CrMo2Sc [No. 10], +2% biaxial strain parallel to (100)
functional: GGA-PBE
mean atomic volume: 16 Å³/atom

bixbyite In2O3, -1% biaxial strain parallel to (001)
functional: PET-OMAD-S (machine-learned potential)
mean atomic volume: 13 Å³/atom
lab value: unstrained In2O3 (Ia-3): volume = 12.94 Å³/atom (diffraction)

RhSr2O4 [No. 139], at 15 GPa
functional: PET-OMat-S (machine-learned potential)
mean atomic volume: 13 Å³/atom

SnHfSi4Ge6 [No. 21]
functional: GGA-PBE
mean atomic volume: 24 Å³/atom

MoSeO4 [No. 10], at 2.5 GPa
functional: GGA-PBEsol
mean atomic volume: 11 Å³/atom

SnTi2WS8 [No. 12], uniaxial strain ε = +2% along [001]
functional: GGA-PBE
mean atomic volume: 22 Å³/atom

In2BN3 [P3m1]
functional: SCAN
mean atomic volume: 12 Å³/atom

Tl3AsSe2S [Cm], -1.6% uniaxial strain along [001]
functional: DFT-LDA
mean atomic volume: 26 Å³/atom

Zn7S4Se3 [R3m], R3m order with 43% unlike pairs
functional: Stillinger-Weber (force field)
mean atomic volume: 21 Å³/atom

SnMoS2Se2 [Cm]
functional: rev-vdW-DF2
mean atomic volume: 22 Å³/atom

Sn5MgO6 [No. 99]
functional: r2SCAN+D3(BJ)
mean atomic volume: 17 Å³/atom

TiGeO4 [No. 65], +1% biaxial strain parallel to (010)
functional: PET-OMAD-S (machine-learned potential)
mean atomic volume: 10 Å³/atom